Computed values

tetragonal LaSc5Rh4 (P4/mmm) / r2SCAN / a 3.228 Å / unit-cell edge length c 18.41 Å
ZrTe2 (C2/m), Bi substituting for Te, 1 in 24 / r2SCAN+D3(BJ) / a 6.910 Å / b-axis length 3.968 Å / unit-cell edge length c 7.358 Å / mean dopant-site bond length (CN = 3) 2.990 Å / relative variation of the volume per atom -0.211 %
tetragonal Pt2NiAl3 (P-4m2), Hg_Al center (site 1 of 3), 1 in every 12 substituted / r2SCAN / a 4.082 Å / unit-cell edge length c 6.043 Å / mean dopant-site bond length (CN = 4) 2.672 Å / relative variation of the volume per atom 1.940 %
MnAlSi (Pnma), In substituting for Al, 1 in 8 / HSE06 / a 6.032 Å / b-axis length 3.028 Å / unit-cell edge length c 7.918 Å / mean dopant-site bond length (CN = 14) 2.734 Å / relative variation of the volume per atom 2.860 %
4H-NbSe2, Sn_Nb center (site 1 of 3), 1 in every 16 substituted / r2SCAN+D3(BJ) / a 3.484 Å / unit-cell edge length c 25.44 Å / mean dopant-site bond length (CN = 6) 2.721 Å / relative variation of the volume per atom 1.764 %
rhombohedral Ti2Si2MoC5 (R3m), Ga_Si center (site 2 of 2), 1 in every 8 substituted / r2SCAN / a 3.202 Å / unit-cell edge length c 40.70 Å / mean dopant-site bond length (CN = 4) 2.056 Å / relative variation of the volume per atom 0.934 %
α-As2Se3, I_Se center (site 2 of 3), 1 in every 24 substituted / r2SCAN+D3(BJ) / a 4.326 Å / b-axis length 10.18 Å / unit-cell edge length c 12.87 Å / mean dopant-site bond length (CN = 2) 2.985 Å / relative variation of the volume per atom 1.953 %
Ga3N2P (P31m), O substituting for N (site 2 of 2), 1 in 12 / r2SCAN / a 5.919 Å / unit-cell edge length c 5.636 Å / mean dopant-site bond length (CN = 4) 2.061 Å / relative variation of the volume per atom 1.349 %
hexagonal TiFe6Sn6 (P6/mmm) / r2SCAN (remark: not the ground state) / a 5.321 Å / unit-cell edge length c 8.929 Å
epsilon-In2S3, Se_In center, with 25% selenium / PBEsol / a 6.526 Å / unit-cell edge length c 17.89 Å / mean dopant-site bond length (CN = 6) 2.556 Å / relative variation of the volume per atom 0.164 %
orthorhombic BeSiN2 (Pna2_1), As_N center (site 2 of 2), 1 in every 32 substituted / HSE06 / a 5.011 Å / b-axis length 5.787 Å / unit-cell edge length c 4.713 Å / mean dopant-site bond length (CN = 4) 2.080 Å / relative variation of the volume per atom 3.172 %
tetragonal Sc2Ag3 (I4/mmm) / r2SCAN / a 3.496 Å / unit-cell edge length c 15.67 Å
rhombohedral Sc2GaAl2N5 (R-3m), Ge_Ga center, 1 in every 4 substituted / r2SCAN / a 3.018 Å / unit-cell edge length c 36.85 Å / mean dopant-site bond length (CN = 6) 2.058 Å / relative variation of the volume per atom -0.410 %
HfSn2Se6, Ta substituting for Hf in a sheet, 1 in 4 / r2SCAN / a 6.636 Å / thickness d from the bottommost to the topmost atom 3.312 Å / mean dopant-site bond length (CN = 6) 2.617 Å / relative variation of the area per atom 0.054 %
luzonite Cu3AsS4, Pd_As center, 1 in every 4 substituted / PBEsol / a 5.234 Å / unit-cell edge length c 10.36 Å / mean dopant-site bond length (CN = 4) 2.291 Å / relative variation of the volume per atom -0.458 %
hexagonal Nb2Mn3Pd (P6_3/mmc), Ag_Pd center, 1 in every 6 substituted / r2SCAN / a 4.773 Å / unit-cell edge length c 8.332 Å / mean dopant-site bond length (CN = 12) 2.703 Å / relative variation of the volume per atom 0.381 %
K2ScInO4 (P2/m) / HSE06 / a 5.668 Å / b-axis length 3.263 Å / unit-cell edge length c 6.426 Å / crystallographic density D_x 4.419 g cm⁻³ / mean nearest-neighbour (NN) spacing 2.308 Å / average distance between K and its 6 nearest neighbours 2.717 Å
tetragonal V5RuSi2 (P-4m2) / r2SCAN / a 4.644 Å / unit-cell edge length c 4.706 Å
monoclinic MgCd5SeTe5 (Pm), P_Te center (site 1 of 5), 1 in every 10 substituted / r2SCAN / a 7.805 Å / b-axis length 4.526 Å / unit-cell edge length c 11.16 Å / mean dopant-site bond length (CN = 4) 2.518 Å / relative variation of the volume per atom -2.851 %
monoclinic YNi4Zn8 (C2/m) / r2SCAN / a 9.797 Å / b-axis length 8.471 Å / unit-cell edge length c 4.977 Å
Pt3In2 (P63/mmc) / r2SCAN / a 5.612 Å / unit-cell edge length c 13.83 Å; vs observed: a = 5.576, c = 13.692 Å (hexagonal Pt3Tl2 type, 300 K, x-ray powder diffraction)
Ca2Zn3Al (Cm), Ag substituting for Zn (site 1 of 3), 8.33% Ag / r2SCAN / a 10.48 Å / b-axis length 4.524 Å / unit-cell edge length c 7.348 Å / mean dopant-site bond length (CN = 10) 3.019 Å / relative variation of the volume per atom 0.559 %
PdAl2 (Pnma), Li substituting for Pd, 1 in 8 / r2SCAN / a 5.474 Å / b-axis length 4.118 Å / unit-cell edge length c 8.095 Å / mean dopant-site bond length (CN = 12) 2.779 Å / relative variation of the volume per atom 1.907 %
monoclinic BiSbAs2 (Pm), Si_As center (next to 2 Bi and 4 Sb), 1 in every 16 substituted / r2SCAN / a 4.510 Å / b-axis length 4.091 Å / unit-cell edge length c 6.107 Å / mean dopant-site bond length (CN = 6) 2.975 Å / relative variation of the volume per atom 0.020 %